Q: What does r2SCAN give for Al4N5Sc (I-4m2)?
A: The calculated largest eigenvalue gap in the neighborhood of the Fermi level is 3.086 eV and the calculated energy gap between occupied and unoccupied states is 3.086 eV.
When Sc0.20Al0.80N (wurtzite, P63mc) is measured, the band gap is 5.4 eV (film, optical absorption).